Calculations on Ag (silver) with DFT (LDA) yield a volume of 16.0 Å3/atom. As measured, it has a volume of 17.05 Å³/atom (293 K, diffraction). Calculations on β-brass (CuZn) in Pm-3m with DFT-r2SCAN yield a volume of 12.4 Å3/atom. In experiments on it, the volume is 12.77 Å³/atom (diffraction).